DFT results

TiPBr [P-6m2]
functional: DFT (LDA)
remark: without LO-TO splitting
ω$_{max}$(Γ): 450 cm^-1

InGaMgO$_4$ [R3m]
functional: DFT (PBE)
calculated bandgap energy: 1.78 eV

cadmium chloride [R-3m], strained +4.5% in shear between [1-100] and [0001]
functional: MACE-MPA-0+D3(BJ) (machine-learned potential)
remark: without LO-TO splitting
ω$_{max}$(Γ): 230 cm^-1

half-Heusler TiNiGe
functional: GW (G0W0@PBE)
calculated bandgap energy: 0.96 eV

4H-ZnS [P63mc]
functional: hybrid DFT (HSE06)
calculated bandgap energy: 3.51 eV
measured: band gap = 3.85 eV (4H)

Rb2KAlF6 [Fm-3m]
functional: DFT (r2SCAN)
volume per atom: 16.2 Å³/atom

Al$_4$GeO$_8$ [C2/m]
functional: LAK
calculated minimum direct energy gap: 5.007 eV

cubic perovskite cesium lead bromide
functional: hybrid DFT (HSE06)
calculated minimum direct energy gap: 2.267 eV

TaSi$_3$Ge$_4$ [P-43m]
functional: DFT (LDA)
E$_{form}$: 0.43 eV per atom

Si3GeO8 [C2]
functional: DFT (PBEsol)
smallest first-neighbour distance of silicon: 1.619 Å
longest Si–X distance (X = first-shell neighbor): 1.631 Å

O3-NaScO2 [R-3m], -1.5% biaxial strain in the (0001) plane
functional: DFT (PBEsol)
E$_{strain}$: 5.820 meV atom⁻¹
average in-plane stress (tensile positive): -5.174 GPa

TiTaGeSi$_3$ [C2], biaxially strained by -1.2% in the (100) plane
functional: PET-OMAD-S (machine-learned potential)
volume per atom: 14.2 Å³/atom

Cs$_2$CoSe$_2$ [Ibam], biaxially strained by +1.6% in the (100) plane
functional: DFT (r2SCAN)
remark: not the ground state
calculated bandgap energy: 0.00 eV

NaLi$_3$H$_4$ [Pmmm], biaxially strained by +1.5% in the (100) plane
functional: DFT (PBE)
remark: without LO-TO splitting
ω$_{max}$(Γ): 1080 cm^-1

SC16 GaAs [Pa-3]
functional: PET-OMat-S (machine-learned potential)
Vickers hardness (empirical model): 5.460 GPa
longitudinal sound velocity v$_l$ (polycrystalline): 4.366 km/s
shear sound speed (polycrystalline): 2.570 km/s
Debye temperature from elastic constants: 302.9 K
measured: GaAs (F-43m): longitudinal speed of sound = 5.24 km/s, transverse speed of sound = 3.35 km/s (300 K), Debye temperature = 347 K (calorimetric, heat capacity from 1 to 30 K); GaAs (cubic, F-43m): Knoop hardness = 750 kgf/mm², or 7.35 GPa (298 K)

La$_4$AgGaO$_8$ [C2/m]
functional: SevenNet-0+D3(BJ) (machine-learned potential)
wavenumber of the lowest-lying optical phonon at the Brillouin zone centre (negative if imaginary): -89.89 cm^-1